Calculated properties

With DFT (PBEsol), we obtain for W2Se (space group C2/m) an E$_{form}$ of 0.08 eV/atom.
Calculations on LiGaMn$_2$O$_6$ (space group R3) (magnetic moments reversed on every other (0001) plane) with hybrid DFT (HSE06) yield a total magnetic moment per atom of 0.00 μB per atom.
With PBEsol+DMFT, we obtain for W$_5$MoN$_6$ (space group P3m1) (-2% isotropic strain within the (0001) plane) a maximum PM-phase persistent d-shell moment of 0.142 μB, an instantaneous d-shell moment (maximum over sites) of 1.744 μB and a quasiparticle mass enhancement factor m*/m$_b$ of 1.022.
With vdW-DF-cx, we obtain for LiAgB$_2$S$_4$ (space group I$\bar{4}$) a hole effective mass m$_h$* harmonically averaged over directions of 1.042 m0.
Calculations on SiO2 (space group P6222) (-2.4% uniaxial strain along [0001]) with GW (G0W0 from PBE) yield a theoretical energy gap of 8.76 eV. When unstrained SiO2 (amorphous, fused silica) is measured, the band gap is 9.0 eV (298 K).
With DFT-LDA, we obtain for Tl2ZnF4 (space group I4/mmm) (+2% biaxial strain in the (001) plane, other dimensions held) a theoretical minimum direct band gap of 3.639 eV.
With DFT (r2SCAN), we obtain for güggenite (MgCu$_2$O$_3$) (shear strain of +1.5% between the [100] and [001] directions) a theoretical energy gap of 0.00 eV. In the lab, unstrained MgCu2O3 (Pmmn) shows a band gap of 1.0 eV.
Calculations on Li$_3$MgAl$_4$ (space group P$\bar{4}$m2) with DFT (r2SCAN) yield a theoretical energy gap of 0.00 eV.
Calculations on YGaH$_6$ (space group Fm$\bar{3}$m) with revPBE0 yield an average volume per atom of 14.4 Å³/atom.
With optB88-vdW, we obtain for Pd$_2$Te$_3$ (space group R$\bar{3}$m) an average volume per atom of 24.9 Å³/atom.
With rMS-RPBEl, we obtain for ordered InP$_{0.25}$Sb$_{0.75}$ (space group R3m) (remark: doubtful: it includes the strain energy of another functional's geometry) an E$_{form}$ of -0.10 eV/atom.
With HSEsol, we obtain for Co$_2$Ag$_2$CuRu (space group C2/m) an electronic DOS in a window of about ±0.4 eV centered on the Fermi energy of 0.352 states/eV per atom, a spin polarization P close to the Fermi level of -29.75 % and a largest local magnetic moment (spin contribution) of 2.260 μB.